DFT results

CaFeHo6Ni8Sb8 [F-43m] / r²SCAN / atomic volume 20.5 Å^3/atom
AlCuOTe [P4/nmm] / r²SCAN+rVV10 (remark: the magnetic order is undecided) / net spin moment 0.11 Bohr magnetons per atom
Cs2PbGe [Ibca] / HSE06 / theoretical minimum direct energy gap 1.12 eV / theoretical electronic band gap E_g with SOC included 1.01 eV
AgB3HfMg [P-3m1] / phonons alone in PBEsol, at 300 K / electron mean free path λ (300 K) 24.3 nm
Cs2Li2O4Ti(001) [P-1] / r²SCAN / surface formation energy 0.37 J/m^2
Br4SbSc4Se [P2/m] / r²SCAN / mass per unit volume 4.40 g cm⁻³ / formation energy with respect to competing phases 20 meV/atom / E_coh 4.31 eV/atom / Fermi-level density of states 0.49 per eV per atom
AlC3Si3 [P6_3/mcm] / r²SCAN / E_form 0.02 eV/atom
CdF5Lu [Cc] / PBE0, of the electrons alone, at long wavelengths / optical birefringence 0.032 / optical index n 1.557
Mg3O6Te [R3], carriers: electrons / PBEsol, with HSE06's band energies / share of electron resistivity from LA and TA phonon scattering (nearest 5%) 5 % / electron density-of-states effective mass (HSE06) 0.45 m₀
BaCsCuO2 [Pnma] / r²SCAN+U / theoretical minimum direct energy gap 2.20 eV / theoretical electronic band gap E_g with SOC included 2.19 eV
rutile-type O2Si / HSE06 / theoretical minimum direct energy gap 7.77 eV / mass per unit volume 4.29 g cm⁻³ / formation energy with respect to competing phases 177 meV/atom; vs observed: optical gap = 8.75 eV (single crystal, 290 K, optical absorption threshold), density = 4.2874 g/cm³ (stishovite, 298 K, X-ray diffraction)
Ge2Ru2Y [I4/mmm] / r²SCAN / shear modulus μ 67 GPa / Young's modulus 175 GPa
O6Rh2W [P321] / r²SCAN+U / four-phonon scattering fraction for heat-carrying modes at 300 K from the Boltzmann transport equation with r2SCAN+U 3.0 %
delafossite AgCoO2 [R-3m], temperature: 300 / Boltzmann equation in r²SCAN+U / mean phonon thermal conductivity κ_ph at 300 K calculated using r2SCAN with a Hubbard U correction 79.0 W m-1 K-1 / minimum over directions of the lattice thermal conductivity κ_l at 300 K from Boltzmann transport using r2SCAN with a Hubbard U correction 41.99 W m-1 K-1 / κ_lat anisotropy ratio (max/min) at 300 K from BTE calculations using r2SCAN with a Hubbard U correction 2.32 / mean relative phonon linewidth at 300 K (BTE, r2SCAN+U) 0.40 % / κ_C/(κ_P + κ_C) at T = 300 K (r2SCAN+U phonon BTE) 0.08 %
ordered BeGe0.5Si0.5N2 [I-4] / r²SCAN+rVV10 / mass per unit volume 4.16 g cm⁻³ / formation energy with respect to competing phases 6 meV/atom / E_coh 5.62 eV/atom
O4ScW [C2/m] / r²SCAN / net spin moment 0.00 Bohr magnetons per atom